r²SCAN+rVV10 run on tetragonal Sr8PdBi5 (I-4) finished: electron occupation of the 4d subshell per palladium atom = 9.8, Pd 4d-band center vs. E_F (occupied states) = -1.66 eV, electron occupation of the 6s subshell per bismuth atom = 1.8, Bi 6s-band center vs. E_F (occupied states) = -9.71 eV, electron occupation of the 6p subshell per bismuth atom = 4.8, Bi 6p-band center vs. E_F (occupied states) = -1.08 eV
r²SCAN+U+rVV10 run on orthorhombic CoMoTeO6 (P21212) finished: Néel temperature = 18 K, molecular-field ordering temperature = 46 K, paramagnetic Curie–Weiss temperature = -52 K, magnon bandwidth W = 7.8 meV, spin-wave velocity v_sw (maximum) = 3.1 km s⁻¹; vs measured: Néel temperature 25 K (from the magnetic susceptibility, on a single crystal)
r²SCAN run on monoclinic Hf2NiGe (P21/m) finished: volume-specific absorption cross-section σ_abs/V of a small sphere in H₂O (400–700 nm) = 18 μm²/μm³, volume-specific absorption cross-section σ_abs/V of a small sphere in H₂O (700–1350 nm) = 6.9 μm²/μm³
r²SCAN run on Ti2MoIr (Fm-3m) finished: plasma frequency = 5.64 eV, v_F,rms = 4.16 ×10⁵ m/s, figure of merit ρ_0λ = 7.75 ×10⁻¹⁶ Ω m²
r²SCAN+rVV10 run on monoclinic Cu3(TeO3)2Br2 (C2/m) finished: pressure coefficient of the band gap dE_g/dP = 17.3 meV/GPa, theoretical band gap volume deformation potential = -0.40 eV, theoretical direct band gap deformation potential ∂E_g,dir/∂ln V = -0.47 eV, volume scaling exponent of the magnetic moment = 0.07, bulk modulus (K) = 23.1 GPa
r²SCAN run on L21 Au2ZrIn finished: electron occupation of the 5d subshell per gold atom = 9.6, Au 5d-band center vs. E_F (occupied states) = -5.51 eV, electron occupation of the 4d subshell per zirconium atom = 3.1, Zr 4d-band center vs. E_F (occupied states) = -3.04 eV, electron occupation of the 5s subshell per indium atom = 1.2, In 5s-band center vs. E_F (occupied states) = -6.85 eV
r²SCAN run on orthorhombic RhPt5Sn2 (Pbam) finished: imaginary part of the interband dielectric function at 3 eV = 18, imaginary part of the interband dielectric function at 5 eV = 8.3
r²SCAN run on orthorhombic Sc6PdIn5 (Cmmm) finished: average Bader volume per Sc atom = 13.2 Å3, average Bader volume per Pd atom = 28.1 Å3, average Bader volume per In atom = 30.2 Å3
r²SCAN+rVV10 run on triclinic C6H8Cl2CuN4 (P-1) finished: average Bader volume per Cu atom = 10.7 Å3, average Bader volume per C atom = 10.5 Å3, average Bader volume per N atom = 11.5 Å3, average Bader volume per H atom = 5.0 Å3, average Bader volume per Cl atom = 28.8 Å3
r²SCAN+U run on CsHgNiF6 (Imma) finished: formation energy = -2.13 eV per atom
r²SCAN run on Ca5LaPt6 (Cmmm) finished: unscreened free-electron (Drude) plasma energy = 4.07 eV, smallest principal value of unscreened ħω_p = 3.93 eV, first (lowest) plasmon energy = 10.67 eV, −ε_1/ε_2 at 633 nm = 0.62, solar absorptivity of the opaque material = 37 %, luminous transmittance T_lum for a 10 nm thin film = 31 %
r²SCAN+U run on rhombohedral CuFeF6 (R-3) finished: mean net atomic charge of Cu from Bader analysis = 1.80 e, mean net atomic charge of Fe from Bader analysis = 2.19 e, mean net atomic charge of F from Bader analysis = -0.67 e
r²SCAN run on Rb3Tl3CaCl8 (R-3m) finished: electronic band gap at the r2SCAN level without SOC = 4.27 eV
r²SCAN shifted to the HSE06 gap run on orthorhombic LaPrZr2O7 (Imma) finished: static refractive index n(0) = 2.03, electronic part of the relative permittivity (ε_el) = 4.11, index of refraction at 589 nm = 2.07, birefringence in the long-wavelength limit = 0.001, double refraction for 589 nm light = 0.001, Abbe number = 40
r²SCAN run on orthorhombic Mg2RhTe (Cmcm) finished: second-order elastic constant C44 = 34.7 GPa, second-order elastic constant C55 = 31.1 GPa, second-order elastic constant C66 = 42.5 GPa
r²SCAN+U shifted to the HSE06 gap run on rhombohedral MgMnGa2O6 (R3) finished: direct absorption edge (α = 1 μm⁻¹) = 4.24 eV, theoretical absorption threshold measured from the band-gap energy = 0.12 eV, direct absorption edge (α = 10 μm⁻¹) = 4.38 eV, direct contribution to the absorption coefficient at 589 nm = 0.00 per μm, maximum theoretical PV efficiency for a 0.5-micrometer-thick absorber (direct absorption only) = 0.0 %
r²SCAN run on orthorhombic CaFeTa2N4 (Cmcm) finished: total DOS at the Fermi energy calculated with SOC = 0.09 per eV per atom, cohesive energy per atom with spin-orbit coupling (SOC) = 6.20 eV per atom
r²SCAN+rVV10 run on monoclinic Sr5P3 (C2/m) finished: d_NN(Sr–P) = 3.00 Å
r²SCAN run on tetragonal double perovskite Sr2GaSbO6 finished: average electron effective mass = 0.30 m₀
r²SCAN+U run on BaAc3Fe4O12 (Amm2) finished: theoretical fundamental gap including spin–orbit effects = 0.00 eV
r²SCAN run on tetragonal Sc5Pt4Al (P4/mmm) finished: unscreened free-electron (Drude) plasma energy = 5.61 eV, smallest principal value of unscreened ħω_p = 4.40 eV, first (lowest) plasmon energy = 12.41 eV, −ε_1/ε_2 at 633 nm = 0.57, solar absorptivity of the opaque material = 39 %, luminous transmittance T_lum for a 10 nm thin film = 45 %
r²SCAN+rVV10 run on CsHg2S2Cl (Pmmn) finished: electron occupation of the 5p subshell per cesium atom = 6.0, occupied Cs 5p band center relative to the valence band maximum = -7.26 eV, electron occupation of the 5d subshell per mercury atom = 9.9, occupied Hg 5d band center relative to the valence band maximum = -6.15 eV, electron occupation of the 3p subshell per sulfur atom = 4.9, electron occupation of the 3p subshell per chlorine atom = 5.8
r²SCAN+rVV10 shifted to the HSE06 gap run on triclinic NaCdSe (P-1) finished: theoretical absorption threshold measured from the band-gap energy = 0.32 eV, direct absorption edge (α = 10 μm⁻¹) = 2.78 eV, direct contribution to the absorption coefficient at 589 nm = 2.4 per μm, maximum theoretical PV efficiency for a 0.5-micrometer-thick absorber (direct absorption only) = 17.9 %
r²SCAN shifted to the HSE06 gap run on trigonal CsNbMoO6 (P3) finished: direct absorption edge (α = 1 μm⁻¹) = 4.66 eV, theoretical absorption threshold measured from the band-gap energy = 0.16 eV, direct absorption edge (α = 10 μm⁻¹) = 4.74 eV, direct contribution to the absorption coefficient at 589 nm = 0.00 per μm, maximum theoretical PV efficiency for a 0.5-micrometer-thick absorber (direct absorption only) = 0.0 %